Calculated properties

Q: What does HSE06 give for trigonal InMnGaF6 in P312 (remark: doubtful: two programs disagree under PBEsol)?
A: The cell parameter along the c axis is 5.968 Å, the ⟨dNN⟩ is 2.033 Å and the minimum first-shell distance around F is 1.906 Å.

Q: What does HSE06 give for magnesium metagermanate ilmenite (under biaxial strain of -3% in the (10-10) plane)?
A: The cell parameter along the c axis is 13.34 Å, the density ρ is 5.185 g/cc, the ⟨dNN⟩ is 1.863 Å, the minimum first-shell distance around Mg is 1.963 Å, the first-shell Mg bond distance (max.) is 2.181 Å and the lattice strain Δd/d0 of the (10-10) planes is 2.025 %.
Experimentally, MgGeO3 (ilmenite, R-3) has a = 4.936, c = 13.76 Å (high-pressure form). Experimentally, unstrained MgGeO3 (ilmenite, R-3) has a density of 4.97 g/cm³.

Task: estimate the r2SCAN+D3(BJ) result for trigonal HfPt3S8 in P-3m1 (remark: doubtful).
Answer: cell parameter along the c axis 21.23 Å

Task: estimate the r2SCAN result for tetragonal SrCa2LaNi in P4/mmm (under biaxial strain of -0.75% in the (100) plane).
Answer: cell parameter along the c axis 5.289 Å, density ρ 3.362 g/cc, ⟨dNN⟩ 3.011 Å, minimum first-shell distance around Sr 3.927 Å, first-shell Sr bond distance (max.) 4.131 Å and lattice strain Δd/d0 of the (100) planes 0.475 %

Task: estimate the HSE06 result for tetragonal ordered Cd0.5Hg0.5S in I-42d (under biaxial strain of +1% in the (100) plane).
Answer: cell parameter along the c axis 11.94 Å, density ρ 6.054 g/cc, ⟨dNN⟩ 2.557 Å, minimum first-shell distance around S 2.553 Å, first-shell S bond distance (max.) 2.569 Å and lattice strain Δd/d0 of the (100) planes -1.458 %

Q: What does r2SCAN give for trigonal BaSi2 in P-3m1 (-0.75% biaxial strain in the (10-10) plane)?
A: The cell parameter along the c axis is 5.338 Å, the density ρ is 4.234 g/cc, the ⟨dNN⟩ is 2.721 Å, the minimum first-shell distance around Ba is 3.302 Å, the first-shell Ba bond distance (max.) is 3.307 Å and the lattice strain Δd/d0 of the (10-10) planes is 0.501 %.
Measurements on BaSi2 (high-pressure form, EuGe2 type, P-3m1) find a density of 4.26 g/cm³. Measurements on unstrained BaSi2 (P-3m1) find a = 4.047, c = 5.33 Å (experimental value quoted from Evers).

Task: estimate the r2SCAN result for rhombohedral SrClBr in R-3m (under biaxial strain of +1% in the (11-20) plane).
Answer: cell parameter along the c axis 25.56 Å, density ρ 3.561 g/cc, ⟨dNN⟩ 3.036 Å, minimum first-shell distance around Cl 2.984 Å, first-shell Cl bond distance (max.) 3.115 Å and lattice strain Δd/d0 of the (11-20) planes -1.051 %

Task: estimate the r2SCAN result for trigonal BaIrSiO6 in P312 (under uniaxial strain of +2% in the [11-20] direction).
Answer: cell parameter along the c axis 5.780 Å, density ρ 6.011 g/cc, ⟨dNN⟩ 1.908 Å, minimum first-shell distance around O 1.791 Å, first-shell O bond distance (max.) 1.942 Å and strain averaged over the two transverse directions -0.693 %

Q: What does r2SCAN give for A-type lanthanum sesquioxide (under biaxial strain of +0.8% in the (10-10) plane)?
A: The cell parameter along the c axis is 6.169 Å, the density ρ is 6.561 g/cc, the ⟨dNN⟩ is 2.428 Å, the minimum first-shell distance around La is 2.364 Å, the first-shell La bond distance (max.) is 2.754 Å and the lattice strain Δd/d0 of the (10-10) planes is -0.905 %.
Experiment gives unstrained La2O3 (P-3m1) a = 3.938, c = 6.136 Å (298 K). Experiment gives unstrained La2O3 (hexagonal, P-3m1) a density of 6.51 g/cm³ (X-ray).

Q: What does r2SCAN give for rhombohedral ordered SnS0.25Te0.75 in R-3m (under uniaxial strain of +1% in the [11-20] direction)?
A: The cell parameter along the c axis is 42.81 Å, the density ρ is 6.104 g/cc, the ⟨dNN⟩ is 3.084 Å, the minimum first-shell distance around S is 2.946 Å, the first-shell S bond distance (max.) is 2.971 Å and the strain averaged over the two transverse directions is -0.331 %.

Task: estimate the PBEsol result for rhombohedral SnPbO3 in R3 (remark: doubtful).
Answer: cell parameter along the c axis 19.95 Å

Q: What does HSE06 give for rhombohedral BiFeO3 in R3c (-2% biaxial strain in the (10-10) plane)?
A: The cell parameter along the c axis is 13.70 Å, the density ρ is 8.440 g/cc, the ⟨dNN⟩ is 1.991 Å, the minimum first-shell distance around O is 1.934 Å, the first-shell O bond distance (max.) is 2.655 Å and the lattice strain Δd/d0 of the (10-10) planes is 2.118 %.
Experimentally, unstrained BiFeO3 (R3c) has a density of 8.31 g/cm³ (polycrystal, pycnometer). Experimentally, unstrained BiFeO3 (rhombohedral, R3c) has a = 5.579, c = 13.872 Å (ceramic, traces of Bi2Fe4O9, XRD Rietveld refinement).